Simulation summary

CuNOF4 in P2_1/m; HSE; calculated band gap 3.48 eV
CuGe2P3 in Cc; HSE; calculated band gap 0.64 eV [experiment: CuGe2P3 (phase not stated): band gap = 0.9 eV (298 K)]
ThMo6Se8 in R-3; r2SCAN+rVV10; calculated band gap 0.84 eV
Ti3VB4CO in R3m; r²SCAN; calculated band gap 0.00 eV
CsSnON in Pbca; HSE; calculated band gap 2.31 eV
Ce2GeN4 in Fd-3m; HSE; calculated band gap 0.00 eV
Sr2EuMgSi2O8 in P2/c; HSE; calculated band gap 3.04 eV
antiperovskite Lu3InN in Pm-3m; r²SCAN; calculated band gap 0.00 eV
ErSi in Pnma; r²SCAN (remark: 4f levels left out); calculated band gap 0.00 eV
Y4C3 in I-43d, start: r²SCAN; GW (G0W0 from r2SCAN); calculated band gap 1.02 eV
alpha-CF4; HSE; calculated band gap 11.82 eV
TaWB2 in Amm2; r²SCAN; calculated band gap 0.00 eV
Li2MgSn2Te4 in R-3m; r2SCAN+rVV10; calculated band gap 0.84 eV
Be2GeS4 in I-4; DD-r2SCANH with spin-orbit coupling; calculated band gap 3.33 eV
YVH6 in C2/m; r²SCAN; calculated band gap 0.00 eV
Pb4S7 in C2; HSE; calculated band gap 1.64 eV
LiCu2Mn6Te9 in P3m1; r²SCAN; calculated band gap 0.00 eV
CsMg6Al5Te14 in P1, start: r²SCAN; GW (G0W0 from r2SCAN); calculated band gap 3.69 eV
RbAg2TaTe4 in Pna2_1; r²SCAN; calculated band gap 1.54 eV
Sr4Bi3PaO12 in P-1; HSE; calculated band gap 1.10 eV
Mo10Si5P in I422; r²SCAN; calculated band gap 0.00 eV
BiSbSe4 in C2/m; HSE; calculated band gap 1.04 eV
CaScAsSe in R3m; HSE; calculated band gap 0.94 eV
Bi2O2ICl in P4/nmm; r2SCAN+rVV10; calculated band gap 1.92 eV [experiment: Bi2O2ICl (alloy, P4/nmm): band gap = 1.86 eV (optical absorption edge)]